Computed values

Compound; Space group; Functional; Average volume per atom [Å^3/atom]; experiment
cubic ZrOS; -; MACE-MPA-0 (machine-learned potential); 15.6; volume = 15.40 Å³/atom (diffraction)
zircon-type ScPO4; I41/amd; SevenNet-0+D3(BJ) (machine-learned potential); 10.5; volume = 10.43 Å³/atom (diffraction)